First-principles data

tetragonal TaIr8 (space group I4/mmm) by SG4 -> heat of formation -0.25 eV atom⁻¹
trigonal ScCsTe2O8 (space group P-3m1) by PBEsol -> heat of formation -1.59 eV atom⁻¹
monoclinic Ni3AgCu4 (space group P2/m) by PBEsol -> mean density of states in a window of roughly ±0.2 eV centred on EF 0.687 states/eV per atom, spin polarization near the Fermi level -8.82 %, maximum site-projected spin moment 0.093 μ_B
triclinic PdS2Br6 (space group P-1) by LDA -> calculated E_gap 1.05 eV
orthorhombic Sr4Hg3Ga (space group Pmm2) by r2SCAN -> atomic volume 32.7 Å^3/atom
tetragonal Pb2FeTaO6 (space group P4/mmm) by MS2 (remark: not the ground state) -> mean density of states in a window of roughly ±0.2 eV centred on EF 0.127 states/eV per atom, spin polarization near the Fermi level -84.89 %, maximum site-projected spin moment 0.846 μ_B; vs observed: Pb2FeTaO6 (alloy, R3m): ordered moment 3.08 μB (for Fe, 10 K, neutron powder diffraction)
ZrIrNiSn (space group R3m), +1.2% uniaxial strain along [11-20] by r2SCAN (remark: doubtful) -> mean density of states in a window of roughly ±0.2 eV centred on EF 0.711 states/eV per atom, average vF 3.286 10⁵ m/s, elastic strain energy -0.026 meV/atom, uniaxial stress σ (positive in tension) 1.204 GPa
monoclinic InGa2Te4 (space group Pm) by rev-vdW-DF2 -> atomic volume 30.2 Å^3/atom
monoclinic InB3P3As (space group Cm), (001) biaxial strain, ε = +0.5% by PBEsol -> calculated E_gap 0.00 eV
tetragonal AgIn5 (space group I4/mcm) by HSE06 -> calculated E_gap 0.00 eV
La2LuAlO6 (space group I4/m) by r2SCAN -> median photon energy hν for optical transitions 8.781 eV
CsBiSSe (space group R3m), -0.8% biaxial strain in the (0001) plane by r2SCAN+SOC -> elastic strain energy 0.839 meV/atom, mean in-plane normal stress in the tension-positive convention -0.516 GPa